Computed values

Within r²SCAN, La2Pt3Ga6 [P-62m] is found to have a mean atomic volume of 20.1 A^3/atom.
Y₆PdSb₂ [#189] was studied in r2SCAN+rVV10, where its mean atomic volume equals 27.4 A^3/atom.
Within r2SCAN+rVV10, Tl₂SrThCl₈ [#47] is found to have a mean atomic volume of 29.6 A^3/atom.
Fe3Ni6Ga [P21/m] was studied in r²SCAN, where its mean atomic volume equals 11.2 A^3/atom.
Ca2NiAl4Sn2 [I4/mmm] was studied in r²SCAN, where its mean atomic volume equals 21.1 A^3/atom.
Within r2SCAN+U, NaNpO₂(OH)₂ [#19] is found to have a mean atomic volume of 11.2 A^3/atom. In the lab, NaNpO2(OH)2 (P212121) shows a volume of 11.45 Å³/atom (298 K, diffraction).
Li₄TbY₃S₈ [#166] was studied in r²SCAN, where its mean atomic volume equals 20.5 A^3/atom.
MnAuAl [P63/mmc] was studied in r²SCAN, where its mean atomic volume equals 15.8 A^3/atom.
Within r²SCAN, Fr₃ThF₇ [#8] is found to have a mean atomic volume of 26.4 A^3/atom.
Mg₃Rh₂Zn₄ [#12] was studied in r²SCAN, where its mean atomic volume equals 14.9 A^3/atom.
Y₁₂Co₅Ge [#71] was studied in r²SCAN, where its mean atomic volume equals 24.3 A^3/atom.
Within r²SCAN, NaCu₃F₆ [#65] is found to have a mean atomic volume of 12.3 A^3/atom.